According to r2SCAN+D3(BJ), V_Pt^{0} (site 5 of 5) in ordered PtSSe0.8Te0.2 [P3m1, No. 156] (calculated in a cell of 45 atoms) has a mean outward displacement of first-shell atoms from the defect site of 0.029 Å and a maximum host-atom displacement of 0.361 Å.
According to PBEsol+DMFT, niobium(II) sulfide [P3m1, No. 156] has a largest screened d-shell local moment in the paramagnetic phase of 0.141 μ_B and a maximum equal-time d-shell moment of 1.718 μ_B.
According to LDA, a neutral H interstitial in PbSnS2 [P3m1] (36-atom cell, from the pure elements) has an E_f of 0.77 eV.
At the r2SCAN level, Sc_Ca (15-fold site) in Ca3Cu8Ga3 [P-1, No. 2] (site fraction 1/6) shows a cell length a of 4.174 Å, a cell parameter along the b axis of 7.801 Å, a unit-cell parameter c of 7.904 Å, a doped-site bond distance d_avg, averaged over the 15 nearest neighbours of 2.977 Å and a ΔV_atom/V_atom of -2.080 %.
According to WC, the (100) surface of LiAgSO4 [I-4] (10.1 Å film) has a VBM depth below vacuum of 6.56 eV.
At the r2SCAN+SOC level, a (001)-oriented ZrRuIn surface [Cmcm, No. 63] (film 11.0 angstroms in thickness) shows an E_vac − E_F of 3.95 eV.
At the HSE06 level, V_Ge^{0} in Na2FeGeS4 [I-4, No. 82] (calculated in a cell of 32 atoms) shows a calculated width of the largest electronic gap close to E_F of 1.723 eV, a calculated gap between the highest occupied and lowest unoccupied levels of 1.723 eV, a net magnetic moment of the simulation cell (spin only) of 20 μ_B and a maximum local spin moment of 3.808 μ_B.
According to r2SCAN, Sc5AsTe5 [C2/m] has a near-Fermi-level density of states (DOS, window half-width ≈ 0.4 eV) of 0.403 states/eV per atom.
At the MACE-MPA-0 (machine-learned potential) level, SnSi7GeC [Cm, No. 8] shows a cell volume per atom of 19.7 Å3/atom.
At the PBEsol level, Mn2Ge [P63/mmc] shows a near-Fermi-level density of states (DOS, window half-width ≈ 0.4 eV) of 0.961 states/eV per atom, a spin polarisation near the Fermi level of -11.50 % and a maximum local spin moment of 2.157 μ_B.
At the PBEsol level, Cl_O in CsCoC4O4 [I-4, No. 82] (site fraction 1/16) shows a net magnetic moment of the simulation cell (spin only) of 1 μ_B and a maximum local spin moment of 0.340 μ_B.
At the HSE06 level, a (100)-oriented ordered Cd0.5Zn0.5S0.5Se0.5 surface [Pmn21, No. 31] (film 4.0 angstroms in thickness) shows a calculated smallest valence-to-conduction band gap at the same k-point of 3.502 eV. In the lab, Cd0.5Zn0.5S0.5Se0.5 (wurtzite, P63mc) shows a band gap of 2.45 eV (film, 300 K, optical transmission).
At the PBEsol level, V_S^{0} in Y6SiTe3S2 [C2/m, No. 12] (36-atom cell, μ_i = μ_i(pure element)) shows an E_f of 4.83 eV.
According to PBEsol, S_Te in Na3TeH [P63/mmc, No. 194] (site fraction 1/6) has a calculated width of the largest electronic gap close to E_F of 2.503 eV and a calculated gap between the highest occupied and lowest unoccupied levels of 2.503 eV.
At the HSE06 level, a (001)-oriented tetragonal yttrium orthoniobate surface (film 5.4 angstroms in thickness) shows a mean nearest-neighbor separation of 1.906 Å, a height difference between the highest and lowest nuclei in the film of 4.549 Å and a separation of the closest pair of atoms of 1.818 Å.
According to rev-vdW-DF2, V3C2 [R-3c] (remark: doubtful: it includes the strain energy of another functional's geometry) has a formation energy of -0.54 eV per atom.
According to HSE12s, a (11-20)-oriented IrRh2Pt surface [R-3m, No. 166] (film 4.1 angstroms in thickness) has an E_vac − E_F of 4.50 eV.
At the PBEsol level, a (001)-oriented BaCuSi surface [P213, No. 198] (film 9.8 angstroms in thickness) shows a near-Fermi-level density of states (DOS, window half-width ≈ 0.2 eV) of 0.607 states/eV per atom.
At the PBEsol+D3(BJ) level, Se_As (site 2 of 3) in Ga4Al2PAs5 [R3, No. 146] (site fraction 1/20) (remark: doubtful: it includes the strain energy of another functional's geometry) shows an energy of substitution of 0.30 eV.
At the WC level, a (100)-oriented CaFeNiAs2 surface [I-4m2, No. 119] (film 6.0 angstroms in thickness) (remark: not the ground state) shows an E_vac − E_F of 3.63 eV.
At the LDA level, bismuth selenide bromide [P3m1, No. 156] shows a cell volume per atom of 29.4 Å3/atom.
According to r2SCAN+D3(BJ), a neutral Te vacancy (site 2 of 3) in InGa3Te3S [P3m1] (32-atom cell, from the pure elements) (remark: doubtful: it includes the strain energy of another functional's geometry) has an E_f of 2.93 eV.
At the rev-vdW-DF2 level, a (100)-oriented LaPd2GaGe surface [P4/nmm, No. 129] (film 6.5 angstroms in thickness) (remark: doubtful: it includes the strain energy of another functional's geometry) shows a surface energy per unit area of 1.33 J/m^2.
At the PBEsol level, Ni2AgSn4 [C2/m] shows a cell volume per atom of 19.5 Å3/atom.
According to r2SCAN+D3(BJ)-ATM, the (11-20) surface of YCuSi [P63/mmc] (4.1 Å film) has a VBM depth below vacuum of 3.83 eV.
According to HSEsol, the (110) surface of La3AgO6 [P2/m] (12.7 Å film) has an electron affinity (EA) of 3.97 eV.
At the AM05 level, SrCaRuCuZn6 [Cm, No. 8] (remark: doubtful: it includes the strain energy of another functional's geometry) shows a formation energy of 0.01 eV per atom.
According to EV93, a (001)-oriented ordered Ge0.25Si0.75 surface [Pmmn, No. 59] (H-passivated thin film, t = 21.9 Å) has an electron affinity (EA) of 3.43 eV.
According to r2SCAN, a two-dimensional structure of ordered In0.5Al0.125Ga0.375S0.75Se0.25 has a CBM effective mass of 0.26 m_e.
At the r2SCAN level, Ti5Al11 [Pmm2] shows a cell length a of 2.864 Å, a cell parameter along the b axis of 4.598 Å and a unit-cell parameter c of 19.61 Å.
At the r2SCAN level, a (11-20)-oriented Nb2WTiC4 surface [R3m, No. 160] (film 4.6 angstroms in thickness) shows a calculated electronic band gap of 0.00 eV.
At the PBEsol0 level, KCd2F5 [Immm, No. 71] shows a calculated width of the largest electronic gap close to E_F of 6.166 eV and a calculated gap between the highest occupied and lowest unoccupied levels of 6.166 eV.